Compound; Space group; Case; Functional; Remark; net magnetic moment μ [Bohr magnetons per atom]; lab value
Y2Co2In; Immm; constrained to the Y2Ir2In lattice; r²SCAN+rVV10; -; 0.4; -
TaFeIrAl; F-43m; -; DFT (r2SCAN); -; 0.2; -
Mn3CdN; Pm-3m; -; DFT-PBEsol; not the ground state; 0.9; -
TiAg3; P63/mmc; biaxial ε_∥ = -1%, (0001) plane; hybrid DFT (HSE06); -; 0.5; -
Mn2FeZn; F-43m; -; DFT (LDA); -; 1.6; -
AuNi5; Cmmm; -; PBEsol+SOC; -; 0.5; -
FeNiSi2; P4/mmm; -; SCAN; -; 0.4; -
Mn2CoSn; F-43m; +2.4% uniaxial strain along [111], other dimensions held; optB88-vdW; -; 1.9; unstrained Mn2CoSn (F-43m): saturation moment per atom 0.745 μB (polycrystal, 5 K, SQUID)
ZrWCoSi2; I-4m2; -; AM05; -; 0.2; -
CePdBi; P63/mmc; -; hybrid DFT (HSE06); -; 0.3; -
TiAu5; Cmmm; -; hybrid DFT (HSE06); -; 0.2; -
CsLiMnTe2; I-4m2; -; HSEsol; not the ground state; 1.0; -
Pt8NiPd; P4/m; +1.6% biaxial strain in the (001) plane; DFT (r2SCAN); doubtful: the run may have ended in a false, metastable or unconverged electronic or spin state; 0.3; -
CrMn2Ni; P4/mmm; -; DFT (r2SCAN); doubtful; 1.4; -
V2TaCrNb2C6; C2; -; DFT-PBEsol; not the ground state; 0.1; -
stannite Cu2CoSnS4; -; -; AM05; not the ground state; 0.4; -
Fe5Ga; C2/m; [010] axis strained uniaxially by +2.4%; DFT (LDA); -; 1.9; -
Ti2Ag4Ni2B; I4/mmm; -; rMS-RPBEl; -; 0.5; -
Nb2Mn3Si; R-3m; -; DFT (LDA); -; 0.4; -
FeIr3; R-3m; -; PBEsol+SOC; -; 0.7; -
ScTiMn4; F-43m; biaxial ε_∥ = -3%, (111) plane; mBEEF; doubtful; 0.5; -
HfFe2Pd9; P-3m1; -; DFT-PBEsol; not the ground state; 0.7; -
NiSnF6; R-3; at 10 GPa; WC+U; -; 0.2; -
YMn2Sn2; Fmmm; -; AM05; -; 1.4; -